{"compound": "monoclinic Sc2Zr2O7", "space_group": "C2/m, monoclinic", "method": "SevenNet-0 (machine-learned potential)", "enthalpy of formation [eV atom⁻¹]": -3.34}
{"compound": "P (phosphorus)", "system": "isolated sheet", "method": "r²SCAN+D4", "ionization potential [eV]": 5.18}
{"compound": "Mg2YSnN", "space_group": "P4/mmm", "method": "HSE06", "DOS near EF (about ±0.4 eV) [states/eV per atom]": 0.053}
{"compound": "tetragonal NdIrInAl4", "space_group": "P4/mmm, tetragonal", "method": "PBEsol", "volume per atom [Å3/atom]": 19.1}
{"compound": "orthorhombic InGaPAs(010) slab", "space_group": "Pmm2, orthorhombic", "system": "slab thickness = 14.2 Å", "method": "PBEsol", "calculated minimum direct energy gap [eV]": 0.686}
{"compound": "rhombohedral HfGe5N8", "space_group": "R-3m, rhombohedral", "system": "O-on-N substitution (next to 4 Ge), 1 out of 16", "method": "optPBE-vdW", "remark": "doubtful: it includes the strain energy of another functional's geometry", "ΔE_sub [eV]": -1.85}
{"compound": "orthorhombic Ag2TeSe4", "space_group": "Pbam, orthorhombic", "system": "Nb-on-Te substitution, 1 out of 4", "method": "PBEsol", "DOS near EF (about ±0.4 eV) [states/eV per atom]": 0.456}
{"compound": "orthorhombic Co3Si(110) slab", "space_group": "Cmcm, orthorhombic", "system": "slab thickness = 14.2 Å", "method": "r2SCAN", "avg. NN distance rNN [Å]": 2.317, "z_max − z_min of the slab's atomic positions [Å]": 13.02, "minimum atomic pair distance r_min [Å]": 2.277}
{"compound": "orthorhombic Pb3CdSSe3", "space_group": "Imm2, orthorhombic", "system": "isolated sheet, 1L", "method": "SCAN", "remark": "doubtful", "conduction band minimum below the vacuum level [eV]": 3.44}
{"compound": "trigonal GeSiC", "space_group": "P-3m1, trigonal", "system": "neutral antisite Si on the Ge sublattice, 24-atom supercell, referenced to the pure elements", "method": "vdW-DF-cx", "remark": "doubtful: it includes the strain energy of another functional's geometry", "E_f [eV]": -0.58}
{"compound": "VFeGa", "space_group": "I4mm", "system": "(110) surface, 6.0 Å film", "method": "r²SCAN+rVV10", "calculated energy band gap [eV]": 0.00}
{"compound": "rhombohedral Al7P2As3Sb2", "space_group": "R3m, rhombohedral", "system": "C-on-P substitution (site 2 of 2), 1 out of 8", "method": "optPBE-vdW", "remark": "doubtful: it includes the strain energy of another functional's geometry", "ΔE_sub [eV]": 2.15}
{"compound": "monoclinic Pd5Sn(100) slab", "space_group": "C2/m, monoclinic", "system": "slab thickness = 8.3 Å", "method": "HSE06", "vacuum work function [eV]": 4.75}
{"compound": "Cu2CdGeS3Te", "space_group": "Cm", "system": "(010) surface, 7.9 Å film", "method": "HISS+SOC", "calculated energy band gap [eV]": 2.82}
{"compound": "cubic Nb6PtAg", "space_group": "Pm-3, cubic", "system": "Ni-on-Pt substitution, 1 out of 4", "method": "r2SCAN", "DOS near EF (about ±0.4 eV) [states/eV per atom]": 1.020}
{"compound": "monoclinic MgHg4Se2S2Te", "space_group": "C2, monoclinic", "method": "r2SCAN", "ΔH_mix relative to MgHg4S4Te (I-4m2) and MgHg4Se4Te (I-4m2) [meV/atom]": -8.891}
{"compound": "monoclinic BaMoO4 (barium molybdate)", "space_group": "C2/c, monoclinic", "experimental value": "BaMoO4 (scheelite, I41/a): optical gap 4.3 eV (powder, solid-state synthesis at 900 C, crystallite size 154 nm, UV-Vis absorption)", "method": "r2SCAN", "calculated maximum gap around the Fermi energy [eV]": 4.462, "calculated energy gap between occupied and unoccupied states [eV]": 4.462}
{"compound": "cubic MnIrCoGe", "space_group": "F-43m, cubic", "system": "Ag-on-Ir substitution, 1 out of 8", "method": "GAM", "DOS near EF (about ±0.4 eV) [states/eV per atom]": 0.382, "spin polarization ratio near the Fermi energy [%]": 27.24, "net spin magnetic moment per cell [Bohr magnetons]": 41.93, "max. atomic spin moment ms [Bohr magnetons]": 3.638}
{"compound": "CaPtZn2", "space_group": "R3m", "method": "PBEsol", "Debye characteristic temperature from elastic data [K]": 248.9}
{"compound": "monoclinic Nb4W2C5", "space_group": "C2, monoclinic", "system": "N-on-C substitution (site 4 of 5), 1 out of 15", "method": "HSE06", "remark": "doubtful: it includes the strain energy of another functional's geometry", "ΔE_sub [eV]": -0.07}
{"compound": "hexagonal YV6Sn6", "space_group": "P6/mmm, hexagonal", "system": "In-on-Sn substitution (6-fold site), 16.7% In-doped", "method": "PBEsol", "DOS near EF (about ±0.4 eV) [states/eV per atom]": 0.702}
{"compound": "tetragonal Zr2NiAl8", "space_group": "P4/mmm, tetragonal", "system": "neutral vacant Zr site, 33-atom host supercell", "method": "HSE12s", "DOS near EF (about ±0.4 eV) [states/eV per atom]": 0.287}
{"compound": "monoclinic KFeAgF6", "space_group": "C2, monoclinic", "method": "optB88-vdW", "total magnetic moment per atom [Bohr magnetons per atom]": 0.44}
{"compound": "monoclinic HfTi4NbN6", "space_group": "Pm, monoclinic", "system": "neutral vacant N site (next to 1 Nb and 5 Ti), 24-atom host supercell", "method": "TASK", "DOS near EF (about ±0.4 eV) [states/eV per atom]": 0.391}
{"compound": "monoclinic In2Ga3P2Sb3(010) slab", "space_group": "Cm, monoclinic", "system": "slab thickness = 6.4 Å", "method": "PBEsol+D3(BJ)", "ionization potential [eV]": 4.89}
{"compound": "trigonal Mg14AlSn", "space_group": "P312, trigonal", "method": "r2SCAN", "a-axis lattice constant [Å]": 6.362, "unit cell dimension c [Å]": 10.07}
{"compound": "Ta5W", "space_group": "P4/mmm", "system": "(110) surface, 4.6 Å film", "method": "r2SCAN", "avg. NN distance rNN [Å]": 2.660, "z_max − z_min of the slab's atomic positions [Å]": 2.262, "minimum atomic pair distance r_min [Å]": 2.621}
{"compound": "rhombohedral Ga3AlAs3Sb", "space_group": "R3m, rhombohedral", "method": "SevenNet-0 (machine-learned potential)", "bulk elastic modulus [GPa]": 55}
{"compound": "orthorhombic FeCo5(010) slab", "space_group": "Cmmm, orthorhombic", "system": "slab thickness = 21.0 Å", "method": "HISS", "calculated energy band gap [eV]": 0.00}
{"compound": "orthorhombic BaYNO(110) slab", "space_group": "Pca21, orthorhombic", "system": "slab thickness = 10.9 Å", "method": "r²SCAN+rVV10", "surface energy [J/m²]": 0.77}
{"compound": "B2 IrAl", "system": "Zr-on-Ir substitution, 1 out of 16", "method": "rev-vdW-DF2", "remark": "doubtful: it includes the strain energy of another functional's geometry", "ΔE_sub [eV]": 2.79}
{"compound": "cubic Co4N (tetracobalt nitride)", "space_group": "Pm-3m, cubic", "experimental value": "Co4N (Pm-3m): ordered moment 1.48 μB (film, for Co, 300 K, XMCD)", "method": "optB86b-vdW", "DOS near EF (about ±0.4 eV) [states/eV per atom]": 1.253, "spin polarization ratio near the Fermi energy [%]": -68.44, "max. atomic spin moment ms [Bohr magnetons]": 1.882}